DFT results

Task: estimate the PET-OMat-S (machine-learned potential) result for V3Ni (Pm-3n).
Answer: volume 12.7 Å³ per atom

Q: What does DFT-PBEsol give for Rb2SrCaAsP (Pmm2) (1 + 1 superlattice)?
A: The volume is 35.2 Å³ per atom.

Task: estimate the MACE-MPA-0 (machine-learned potential) result for VMoB3 (Amm2) (superlattice, 1/1 stacking).
Answer: volume 8.9 Å³ per atom

Q: What does DFT-PBEsol give for YLuBi2O8 (P-1) (superlattice, 2/2 stacking)?
A: The volume is 12.8 Å³ per atom.

Q: What does DFT-HSE06 give for InSn (P-3m1) (superlattice, 2/2 stacking)?
A: The volume is 26.9 Å³ per atom.

Q: What does DFT-PBEsol give for Pb2CdSnSe2S2 (P2/m) (2 + 2 superlattice)?
A: The volume is 24.9 Å³ per atom.

Task: estimate the MACE-MPA-0 (machine-learned potential) result for LaAuO3 (Ama2).
Answer: volume 15.6 Å³ per atom
Experiment gives LaAuO3 (Pbcm) a volume of 15.02 Å³/atom (diffraction).

Task: estimate the DFT-PBEsol result for NaPoS2 (I41/amd).
Answer: volume 23.3 Å³ per atom